DFT results

| Compound | Space group | Method | Result | experimental value |
|---|---|---|---|---|
| Ag2PbCl4 | C2/m, monoclinic | WC | G_VRH 5.90 GPa; VRH Young's modulus 16.55 GPa; Poisson's ratio (Voigt–Reuss–Hill average) 0.402; longitudinal sound speed in the polycrystalline material 2.664 km s⁻¹; isotropic aggregate VS 1.078 km s⁻¹ | - |
| MgZrPdZn | F-43m, cubic | PET-OMat-S (machine-learned potential) | G_VRH 40.97 GPa; VRH Young's modulus 108.5 GPa; c11 135.1 GPa; c12 86.29 GPa; c44 57.96 GPa; Poisson's ratio (Voigt–Reuss–Hill average) 0.324 | - |
| beryllium | P63/mmc, hexagonal | PET-OMAD-S (machine-learned potential) | G_VRH 133.7 GPa; VRH Young's modulus 292.1 GPa; c11 280.2 GPa; c12 39.35 GPa; c13 32.03 GPa; c33 308.2 GPa | shear modulus 140 GPa (polycrystal, extruded structural-grade beryllium), Young's modulus 290 GPa (hcp, 298 K), C11 292.3 GPa (hcp, single crystal, 298 K), C12 26.7 GPa (hcp, single crystal, 298 K), C13 14 GPa (hcp, single crystal, 298 K), C33 336.4 GPa (single crystal, 298 K, adiabatic) |
| SrLaAgGe | F-43m | HSE06 | G_VRH 26.52 GPa; VRH Young's modulus 67.22 GPa; c11 84.70 GPa; c12 29.88 GPa; c44 25.94 GPa; Poisson's ratio (Voigt–Reuss–Hill average) 0.267 | - |
| LiF | Fm-3m | PET-OMAD-S (machine-learned potential) | G_VRH 56.11 GPa; VRH Young's modulus 138.0 GPa; Poisson's ratio (Voigt–Reuss–Hill average) 0.230; longitudinal sound speed in the polycrystalline material 7.713 km s⁻¹; isotropic aggregate VS 4.570 km s⁻¹; Debye temperature ΘD from the average sound velocity 753.0 K | shear modulus 48.5 GPa, Young's modulus 116 GPa (cubic, 293 K, polycrystal average from single-crystal data), Poisson's ratio 0.225, longitudinal speed of sound 7.32 km/s, transverse speed of sound 4.31 km/s, Debye temperature 734 K (from elastic constants, limit T to 0 K) |
| CsRbGeF4Br2 | I-4m2 | HSE12s | G_VRH 4.56 GPa; VRH Young's modulus 12.24 GPa; highest zone-center phonon frequency of the computed cell 606.8 cm⁻¹; E_mix (ref. Rb2GeF4Br2 and Cs2GeF4Br2, both I4/mmm) 4.717 meV per atom; Poisson's ratio (Voigt–Reuss–Hill average) 0.344; longitudinal sound speed in the polycrystalline material 2.324 km s⁻¹ | - |
| Sr4Sn2SiGe3 | Cm, monoclinic | PET-OMat-S (machine-learned potential) | G_VRH 22.70 GPa; VRH Young's modulus 56.53 GPa; highest zone-center phonon frequency of the computed cell 293.5 cm⁻¹; E_mix (ref. Sr2SnGe2 and Sr2SnSi2, both Cmmm) 2.869 meV per atom; Poisson's ratio (Voigt–Reuss–Hill average) 0.245; longitudinal sound speed in the polycrystalline material 3.719 km s⁻¹ | - |
| Ge3Pb3C2 | Cm | PET-OMat-S (machine-learned potential) | G_VRH 17.41 GPa; VRH Young's modulus 46.32 GPa; Poisson's ratio (Voigt–Reuss–Hill average) 0.330; longitudinal sound speed in the polycrystalline material 2.913 km s⁻¹; isotropic aggregate VS 1.467 km s⁻¹; Debye temperature ΘD from the average sound velocity 174.4 K | - |